First-principles data

Crystal & Symmetry & Theory & Result & experiment \\
\hline
SiSn & F-43m & PBEsol & E_form 0.14 eV atom⁻¹ & - \\
K & Im-3m & PET-MAD-S 1.6 (machine-learned potential) & V/N 75.4 A^3/atom & volume 72.23 Å³/atom (78 K, diffraction) \\